First-principles data

revPBE run on cubic GeHfO6Sr2 in Fm-3m, #225 (remark: without LO-TO splitting) finished: top optical phonon = 787 cm-1
PBE run on tetragonal Hg2SSe in P-4m2, #115, (100) plane strained biaxially by -2.4% (remark: without LO-TO splitting) finished: top optical phonon = 217 cm-1
PBEsol run on cubic magnesium oxide in Fm-3m, #225 (remark: without LO-TO splitting) finished: top optical phonon = 393 cm-1; vs measured: highest zone-centre phonon = 396 cm⁻¹ (rocksalt, single crystal, 300 K, infrared spectroscopic ellipsometry)
r2SCAN run on InGaN2 in P3m1, +1.5% uniaxial strain along [1-100] (remark: without LO-TO splitting) finished: top optical phonon = 657 cm-1
PBE run on orthorhombic O4SiSn in Cmmm, #65, (100) plane strained biaxially by +0.8% (remark: without LO-TO splitting) finished: top optical phonon = 788 cm-1
PBE run on zinc blende ZnO, +1.6% strain along the [111] axis, no transverse cell relaxation (remark: without LO-TO splitting) finished: top optical phonon = 350 cm-1; vs measured: ZnO (P63mc): highest zone-centre phonon = 552 cm⁻¹ (the silent B1 mode, at 10 K, by inelastic neutron scattering, on a single crystal)
MACE-MPA-0 (machine-learned potential) run on hexagonal InNSn2 in P63/mmc, #194 (remark: without LO-TO splitting) finished: top optical phonon = 161 cm-1
PBEsol run on KSr2AsBr2 in P-6m2 (remark: without LO-TO splitting) finished: top optical phonon = 187 cm-1
PBE run on rock salt titanium carbide (remark: without LO-TO splitting) finished: top optical phonon = 515 cm-1
rVV10 run on PbSiCTe in R3m (remark: without LO-TO splitting) finished: top optical phonon = 886 cm-1
r2SCAN run on wurtzite aluminum phosphide (remark: without LO-TO splitting) finished: top optical phonon = 439 cm-1
SevenNet-l3i5 (machine-learned potential) run on HgMgO2 in R3m (remark: without LO-TO splitting) finished: top optical phonon = 522 cm-1
PET-OMat-S (machine-learned potential) run on Ag2PdSn in Pmmn (remark: without LO-TO splitting) finished: top optical phonon = 161 cm-1
PBEsol run on monoclinic MgO2Zn in Pc, #7 (remark: without LO-TO splitting) finished: top optical phonon = 552 cm-1
PET-OMAD-S+D3(BJ) (machine-learned potential) run on MoSeTe in P-3m1 (remark: without LO-TO splitting) finished: top optical phonon = 325 cm-1
SevenNet-l3i5 (machine-learned potential) run on Sr2HfNbO6 in I4/m (remark: without LO-TO splitting) finished: top optical phonon = 772 cm-1
LDA run on trigonal Al2Ga in P-3m1, #164, (0001) plane strained biaxially by -2.4% (remark: doubtful: the k-mesh, or the interpolation on it, may be too coarse; without LO-TO splitting) finished: top optical phonon = 248 cm-1
AM05 run on tetragonal CdCuO2 in P4/mmm, #123 (remark: without LO-TO splitting) finished: top optical phonon = 596 cm-1
MACE-MPA-0+D3(BJ) (machine-learned potential) run on layered perovskite cesium antimony bromide, uniaxial strain ∥ [1-100]: +2% (remark: without LO-TO splitting) finished: top optical phonon = 213 cm-1; vs measured: unstrained Cs3Sb2Br9 (trigonal layered halide perovskite, P-3m1): highest zone-centre phonon = 210.9 cm⁻¹ (powder, Raman scattering)
MACE-MPA-0 (machine-learned potential) run on SnPbZr2O6 in Pmm2 (remark: without LO-TO splitting) finished: top optical phonon = 664 cm-1
PET-OMat-S (machine-learned potential) run on hcp Y in P63/mmc (remark: without LO-TO splitting) finished: top optical phonon = 141 cm-1
PET-OMAD-S (machine-learned potential) run on orthorhombic C3NbSiTa3 in Immm, #71 (remark: without LO-TO splitting) finished: top optical phonon = 696 cm-1
r2SCAN+rVV10 run on CuAu-ordered silver indium selenide (remark: without LO-TO splitting) finished: top optical phonon = 211 cm-1; vs measured: AgInSe2 (I-42d): highest zone-centre phonon = 219 cm⁻¹ (single crystal, polarised far-infrared reflectivity at room temperature)
PBEsol run on trigonal Ga2InN3 in P-3m1, #164 (remark: without LO-TO splitting) finished: top optical phonon = 597 cm-1